Calculated properties

r²SCAN gives Fe$_6$ZnAl (No. 38) a shortest Fe–Fe distance of 2.47 Å, a nearest-neighbour Fe–Al distance of 2.50 Å and a nearest-neighbour Fe–Zn distance of 2.50 Å.
r²SCAN predicts that Pt2PdSb (P4/mmm) has a nearest-neighbour Pd–Sb distance of 2.84 Å and a shortest Pt–Pt distance of 2.84 Å.
r2SCAN+rVV10 gives RbHgCl2F (P21/m) a hole mass along the b-axis of 2.0 m_0, a hole effective mass along [001] of 4.2 m_0 and a hole effective mass perpendicular to the bc plane of 40 m_0.
r²SCAN predicts that ScGe (No. 71) has a Sc 3d PDOS at E$_F$ (states/eV/Sc atom) of 0.82, a Ge 4s PDOS at E$_F$ (states/eV/Ge atom) of 0.029 and a Ge 4p PDOS at E$_F$ (states/eV/Ge atom) of 0.18.
r²SCAN predicts that Pt$_6$Cu$_5$P (No. 12) has an average net Bader charge per Pt atom of -0.37 e, an average net Bader charge per Cu atom of 0.39 e and an average net Bader charge per P atom of 0.30 e.
r²SCAN gives LaIrGeSi (Cmcm) an optical dielectric constant (real part, 633 nm) of 1.8 and an imaginary part of the dielectric function at 633 nm of 15.
r2SCAN+rVV10 predicts that SrSe$_2$ (No. 140) has a band gap pressure coefficient of -7.0 meV/GPa, a calculated derivative of the band gap with respect to ln V of 0.33 eV, a calculated hydrostatic deformation potential of the lowest direct gap (dE/d ln V) of -0.97 eV and a modulus of hydrostatic compression of 47.1 GPa.
r2SCAN+rVV10 predicts that Y$_4$SnSe$_2$ (No. 63) has a net magnetization of 0.0 Bohr magnetons per atom.
r2SCAN+U predicts that Ba$_3$MnTi$_2$O$_9$ (No. 186) has an in-plane (ab) hole effective mass of 2.3 m_0 and a hole effective mass along [001] of 3.0 m_0.
r2SCAN+U+rVV10 shifted to the HSE06 gap gives C$_7$H$_{13}$FeNO$_9$ (No. 2) a calculated absorption onset energy minus bandgap of 0.01 eV, a threshold energy for direct absorption of 10 per micrometer of 4.20 eV, a direct-transition absorption coefficient α(589 nm) of 2.1 per μm and a maximum theoretical PV efficiency for a 0.5-micrometer-thick absorber (direct absorption only) of 17.5 %.
r2SCAN+rVV10 gives C$_7$H$_9$N$_3$S (No. 14) a zz component of the S electric-field-gradient tensor in its principal axis system of 21.7 ×10²¹ V/m², a S-site field-gradient asymmetry parameter of 0.44, a magnitude of e²qQ/h at the S site of 36.4 MHz and a highest S NQR frequency of 18.8 MHz.
r²SCAN predicts that Zr$_2$Rh$_3$In (No. 164) has an unscreened free-carrier plasma energy ħω_p of 3.31 eV, a smallest principal Drude plasma energy ħω_p of 3.26 eV, a first (lowest) plasmon energy of 13.24 eV, a solar-weighted absorptance of an optically thick sample of 49 %, a T$_{vis}$ of a 10 nm film of 31 % and a width of the hyperbolic region of 0.00 eV.
r2SCAN+rVV10 predicts that ordered Ba$_{0.5}$Sr$_{0.5}$As (No. 189) has a zz component of the Ba electric-field-gradient tensor in its principal axis system of -4.64 ×10²¹ V/m², a Ba-site field-gradient asymmetry parameter of 0.15, a magnitude of e²qQ/h at the Ba site of 26.5 MHz, a highest Ba NQR frequency of 13.3 MHz, a zz component of the Sr electric-field-gradient tensor in its principal axis system of -1.97 ×10²¹ V/m² and a Sr-site field-gradient asymmetry parameter of 0.48.
r²SCAN gives Y$_5$Ni$_2$Bi (No. 140) a Fermi-level density of states g(E$_F$) in the presence of SOC of 0.85 per eV per atom.
r²SCAN gives KPO$_2$F$_2$ (No. 62) an average volume per atom of 15 Å^3/atom. Measurements on it find a volume of 15.87 Å³/atom (diffraction).
r²SCAN predicts that Li2PbZrF8 (I-4) has an average net Bader charge per Li atom of 0.92 e, an average net Bader charge per Pb atom of 1.64 e, an average net Bader charge per Zr atom of 2.90 e and an average net Bader charge per F atom of -0.80 e.
r²SCAN gives ZrFe$_4$In (No. 216) a zz component of the Zr electric-field-gradient tensor in its principal axis system of 0.00 ×10²¹ V/m², a zz component of the Fe electric-field-gradient tensor in its principal axis system of -7.99 ×10²¹ V/m², a Fe-site field-gradient asymmetry parameter of 0.00 and a zz component of the In electric-field-gradient tensor in its principal axis system of 0.00 ×10²¹ V/m².
r2SCAN+rVV10 shifted to the HSE06 gap predicts that SnSeS (No. 186) has a real part of the refractive index at 589 nm with the electric field perpendicular to c of 3.34 and a refractive index n$_c$ at 589 nm of 3.26.
r²SCAN gives SrNiCu$_2$ (No. 166) a reflectance at a wavelength of 450 nm of 53 %, a reflectance at a wavelength of 550 nm of 54 %, a reflectance at a wavelength of 633 nm of 53 % and a reflectance at a wavelength of 650 nm of 52 %.
r²SCAN gives Y2Pt3Zn (P63/mmc) a λ$_{dip}$ (reflectance) of 610 nm and a reflectivity at the dip wavelength of 51 %.
r²SCAN predicts that LaMgAl (No. 74) has an absorption cross section per particle volume (C$_{abs}$/V) for a small sphere immersed in water, 400 to 700 nm of 16 μm²/μm³ and an absorption cross section per particle volume (C$_{abs}$/V) for a small sphere immersed in water, 700 to 1350 nm of 4.0 μm²/μm³.
r²SCAN gives WH (No. 194) a λ$_{dip}$ (reflectance) of 610 nm and a reflectivity at the dip wavelength of 47 %.
r2SCAN+U predicts that CaLa3Mn4O10 (Pc) has an average net Bader charge per Ca atom of 1.59 e, an average net Bader charge per La atom of 2.10 e, an average net Bader charge per Mn atom of 1.52 e and an average net Bader charge per O atom of -1.40 e.
r²SCAN gives LaPd$_6$Al$_{12}$ (No. 166) an average volume per atom of 17 Å^3/atom.